LiSScTe (P3m1) by mBEEF (remark: doubtful: the cell isn't fully relaxed) → atomic volume 24 Å3/atom
N₃ScZr₂ (P-3m1) by vdW-DF-cx+U+SOC → density of states within about 0.2 eV of the Fermi energy 0.264 states/eV per atom
CNSi₂Zr₄ (P-3m1) by DFT (PBEsol) (remark: without LO-TO splitting) → highest optical phonon frequency at Γ 575 1/cm
Ca₂LiPd₂ (Immm) by DFT (PBEsol) → atomic volume 21 Å3/atom
GeSi₂Ta₂V (Cmmm) by DFT (PBEsol) (remark: without LO-TO splitting) → highest optical phonon frequency at Γ 419 1/cm
ScAs3S6 (R3m), on the lattice of ScAs3Se6 by PET-OMAD-S+D3(BJ) (machine-learned potential) → lowest optical-branch frequency at the BZ center (negative for an imaginary mode) 14.18 1/cm
BiSBr (P21/m) by DD-r²SCANH+SOC → calculated E_g^dir 2.345 eV [experiment: BiSBr (Pnma): smallest direct gap = 2.25 eV (nanostructure, optical absorption)]
AlAu₂Ti (Fm-3m) by DFT (PBEsol) → atomic volume 16 Å3/atom
zinc metasilicate (R3c) by r2SCAN meta-GGA → average electron effective mass 0.34 m0
Ca3AlO (Pm-3m) by HSE06 hybrid DFT → atomic volume 23 Å3/atom
MoRh6Al (P4/mmm) by PET-OMAD-S (machine-learned potential) → VRH shear modulus G 142.0 GPa, E_VRH 358.7 GPa, stiffness matrix element C11 466.6 GPa, stiffness matrix element C12 102.5 GPa, stiffness matrix element C13 185.0 GPa, stiffness matrix element C33 392.0 GPa
CaSe₄TeZn₄ (Imm2), under +4.5% shear between [100] and [010] by DFT (PBEsol) → strain energy 1.766 meV atom⁻¹, shear stress 0.493 GPa
Au₂In₂Sb (P-3m1), -4.5% axial strain in the [11-20] direction by r²SCAN+D4 → density of states within about 0.2 eV of the Fermi energy 0.372 states/eV per atom
AlB₅N₆ (P3m1) by GFN1-xTB (tight binding) → calculated band-gap energy 0.8 eV
ordered Mg₀.₂Cd₀.₈S₀.₄Se₀.₆ (R3m) by Hartree-Fock → stiffness matrix element C33 90.82 GPa, stiffness matrix element C44 17.11 GPa, Poisson's ratio (Voigt–Reuss–Hill average) 0.327, longitudinal wave velocity of the polycrystalline aggregate 4.159 km/s, transverse wave speed c_T in a polycrystalline solid 2.110 km/s, Debye temperature derived from elastic moduli 229.4 K
C₂NbV (P-6m2) by HISS → lowest optical-branch frequency at the BZ center (negative for an imaginary mode) 295.8 1/cm